Computed values

In the lab, Rh3Mo (P63/mmc) shows a volume of 14.02 Å³/atom (diffraction). We ran r²SCAN on Rh3Mo [Pm-3m, cubic] and found that its volume is 14 Å³/atom. We ran r²SCAN on NpCoAc2O6 [P2_1/c, monoclinic] and found that its volume is 15 Å³/atom. Measurements on MnRbBr3 (P63/mmc) find a volume of 31.43 Å³/atom (diffraction). When MnRbBr3 [Pm-3m, cubic] is calculated with r²SCAN, the volume is 30 Å³/atom. We ran GGA-PBE on Cs3AgTe2 [Cmcm] and found that its volume is 47 Å³/atom. When TiKTe2 [R3m, rhombohedral] is calculated with r2SCAN+rVV10, the volume is 29 Å³/atom. When CsCrON [Imma] is calculated with GGA-PBE, the volume is 18 Å³/atom. When Co3Y2P4 [P-4m2, tetragonal] is calculated with r²SCAN, the volume is 15 Å³/atom. In experiments on CrRb2Cl4 (I4/mmm), the volume is 29.78 Å³/atom (diffraction). We ran r2SCAN+rVV10 on CrRb2Cl4 [I4/mmm, tetragonal] and found that its volume is 32 Å³/atom. We ran r²SCAN on La3NiAs5 [P63/mcm] and found that its volume is 23 Å³/atom. When YLa3Te6 [R-3c, rhombohedral] is calculated with r2SCAN+rVV10, the volume is 33 Å³/atom. When Cs2TeF6 [Fm-3m] is calculated with r²SCAN, the volume is 22 Å³/atom. When Ti2NaCl6 [P-31m, trigonal] is calculated with rev-vdW-DF2, the volume is 23 Å³/atom. We ran r²SCAN on Al2Au2Na [I4/mmm, tetragonal] and found that its volume is 21 Å³/atom. Experimentally, NiO2H2 (P-3m1) has a volume of 7.80 Å³/atom (293 K, diffraction). When NiO2H2 [P-3m1, trigonal] is calculated with r2SCAN+U+rVV10, the volume is 8 Å³/atom. When Ta4NiP [P4/mcc] is calculated with r²SCAN, the volume is 15 Å³/atom. When Ca3Sb [P6_3/mmc, hexagonal] is calculated with GGA-PBE, the volume is 32 Å³/atom. As measured, RbAg3S2 (C2/m) has a volume of 23.08 Å³/atom (diffraction). We ran r²SCAN on RbAg3S2 [P-3m1] and found that its volume is 29 Å³/atom. When Ga3FeO6 [Cm, monoclinic] is calculated with r2SCAN+U, the volume is 11 Å³/atom. When MgBe2P2O8 [P-4, tetragonal] is calculated with HSE, the volume is 11 Å³/atom. Experimentally, NiBaO3 (P63mc) has a volume of 13.20 Å³/atom (diffraction). We ran GGA-PBE on NiBaO3 [Pnma, orthorhombic] and found that its volume is 14 Å³/atom. Measurements on CsH (Fm-3m) find a volume of 32.40 Å³/atom (diffraction). When CsH [I4_1/amd, tetragonal] (non-spin-polarized) is calculated with r2SCAN+rVV10, the volume is 30 Å³/atom. When AgBi2O2Cl3 [P4/nmm] is calculated with r2SCAN+rVV10, the volume is 19 Å³/atom. In the lab, BiAgSe2 (R-3m) shows a volume of 24.77 Å³/atom (diffraction). When rhombohedral BiAgSe2 is calculated with r2SCAN+rVV10, the volume is 24 Å³/atom. When BaNpO3 [Pm-3m] is calculated with r²SCAN, the volume is 17 Å³/atom. Measurements on Fe2O3 (R-3c) find a volume of 10.06 Å³/atom (diffraction). When Fe2O3 [C2/m, monoclinic] is calculated with PBE+U, the volume is 11 Å³/atom. We ran r²SCAN on SnTlPtEu [Cmc2_1, orthorhombic] and found that its volume is 24 Å³/atom. When CeCo2Ni2Al [Cmmm] is calculated with r²SCAN, the volume is 14 Å³/atom. Experiment gives GaPO4 (P3121) a volume of 12.60 Å³/atom (173 K, diffraction). When alpha-GaPO4 [P3_121, trigonal] is calculated with r²SCAN, the volume is 13 Å³/atom. When PbO (P4/nmm) is measured, the volume is 19.67 Å³/atom (182 K, diffraction). When PbO [R3, rhombohedral] is calculated with r2SCAN+rVV10, the volume is 20 Å³/atom. When Na2FeO3 [C2] is calculated with r2SCAN+U, the volume is 11 Å³/atom. We ran r²SCAN on ordered BeSe0.5S0.5 [P-4m2, tetragonal] and found that its volume is 16 Å³/atom. Experimentally, Tm2S3 (R-3c) has a volume of 24.11 Å³/atom (diffraction). When Tm2S3 [P6322] is calculated with r²SCAN, the volume is 24 Å³/atom.